| formula | space group | system | experiment | functional | remark | result |
|---|---|---|---|---|---|---|
| willemite-II Si₃N₄ | I4̄3d | -1.5% biaxial strain in the (111) plane | unstrained Si3N4 (P63/m): electronic permittivity = 4 | DFT (r2SCAN) | - | ⟨ε∞⟩ 4.380 |
| hexagonal ZnSe | - | +3% biaxial strain in the (0001) plane, other dimensions held | unstrained ZnSe (F-43m): refractive index = 2.4 (mean value); unstrained ZnSe (cubic, F-43m): electronic permittivity = 5.9 | DFT (PBEsol) | doubtful | ⟨ε∞⟩ 7.489; zero-frequency electronic refractive index (directional average) 2.737 |